Computed values

| formula | symmetry | system | measured | method | remark | cell volume per atom [A^3/atom] |
|---|---|---|---|---|---|---|
| Ag₃Au₅Al₆ intermetallic | Amm2 | at 10 GPa | - | EAM (force field) | - | 15.9 |
| mercury lead zinc telluride (HgPbZn₂Te₄) | C2/m | - | - | DFT (r2SCAN) | - | 27.3 |
| iron ruthenium boride (Fe₂RuB₃) | R32 | - | - | HISS | - | 8.4 |
| FeCoPt₆Ni₆ intermetallic | Cm | - | - | EAM (force field) | - | 12.6 |
| MnFe₁₁Ir₄ intermetallic | Pm3̄m | - | - | OFR2 | - | 12.4 |
| Ni₂AuCuIn₂ intermetallic | P6̄m2 | - | - | DFT (r2SCAN) | - | 15.6 |
| LaHgPb intermetallic | P6₃mc | - | - | DFT (PBEsol) | - | 27.9 |
| vanadium copper telluride (VCuTe₂) | P2₁/m | - | - | DFT (r2SCAN) | - | 23.0 |
| hafnium titanium nitride (HfTi₂N₃) | P2₁/m | - | - | hybrid DFT (HSE06) | - | 10.1 |
| beta-Ga₂Se₃ | Cc | +1% uniaxial strain along [001] | unstrained Ga2Se3 (Cc): volume = 24.56 Å³/atom (diffraction) | PET-MAD-S 1.6 (machine-learned potential) | - | 25.3 |
| Zr2TiPtSe8 | P2/m | at 4 GPa | - | r2SCAN+D3(BJ) | - | 21.6 |
| TaNb₂Mo₃ intermetallic | P2/m | -0.5% biaxial strain in the (001) plane | - | PET-MAD-S 1.6 (machine-learned potential) | - | 16.7 |
| CaMgHg₂Zn₃S₇ | Cm | at 1 GPa | - | DFT (PBEsol) | - | 22.4 |
| lanthanum yttrium oxide (LaYO₃) | Pm3̄m | - | - | PET-MAD-S 1.6 (machine-learned potential) | - | 15.7 |
| Ag | - | -1.5% biaxial strain in the (111) plane | unstrained Ag (Fm-3m): volume = 16.87 Å³/atom (diffraction) | MS-PBEl | doubtful: the k-mesh, or the interpolation on it, may be too coarse | 16.9 |
| cobalt silicide (CoSi₂) | C2/m | - | CoSi2 (Fm-3m): volume = 12.87 Å³/atom (diffraction) | PET-OMat-S (machine-learned potential) | - | 12.7 |
| Ag₃PO₄ | P4̄3n | +0.75% biaxial strain in the (001) plane | unstrained Ag3PO4 (P-43n): volume = 13.68 Å³/atom (diffraction) | hybrid DFT (HSE06) | - | 14.0 |
| SeO2 | P42/mbc | at 3 GPa | SeO2 (P42/mbc) at ambient pressure: volume = 14.58 Å³/atom (139 K, diffraction) | PET-OMat-S+D3(BJ) (machine-learned potential) | - | 13.7 |
| ruthenium cobalt silicide (Ru₂Co₃Si₁₀) | R3̄m | - | - | MACE-MPA-0 (machine-learned potential) | - | 13.8 |
| Ca₄Sn₂S₃O₅ | Pm | +1% biaxial strain in the (001) plane | - | hybrid DFT (HSE06) | - | 17.7 |
| Ru₇Rh intermetallic | P6̄m2 | - | - | DFT (r2SCAN) | - | 13.6 |
| InSiTe₃ | C2/m | - | - | DFT (LDA) | - | 30.0 |
| Sr₃Mg₂Ag₂Bi₄ intermetallic | P3̄m1 | -2.4% biaxial strain in the (0001) plane | - | PET-OMat-S (machine-learned potential) | - | 31.1 |
| NiSiP₂ | Ima2 | - | - | SG4 | - | 16.5 |
| rock-salt GaP | - | - | GaP (F-43m): volume = 20.24 Å³/atom (diffraction) | WC | - | 16.6 |
| ZrSe3 | P21/m | +2% biaxial strain in the (001) plane | unstrained ZrSe3 (P21/m): volume = 23.74 Å³/atom (diffraction) | rev-vdW-DF2 | - | 24.6 |
| Ti₃Co₄Rh intermetallic | R3̄m | - | - | PET-OMat-S (machine-learned potential) | - | 12.8 |
| Mg₂RhAl₃ intermetallic | R3̄m | at 5 GPa | - | DFT (r2SCAN) | - | 15.9 |
| CsH₂PO₄ | Fdd2 | - | CsH2PO4 (P21/m): volume = 14.67 Å³/atom (diffraction) | DFT (PBEsol) | - | 14.4 |
| La₃Pt₂N₃P₂ | I4/mmm | - | - | HISS | - | 16.9 |
| silver titanium tungsten oxide (Ag₂TiWO₆) | R3 | - | - | CHGNet 0.3.0+D3(BJ) (machine-learned potential) | - | 13.1 |
| indium selenide (In₂Se) | Fmm2 | at 4.5 GPa | - | PET-OMat-S (machine-learned potential) | doubtful: it relaxed to a cell whose proportions differ from the given one's by over 8% | 24.9 |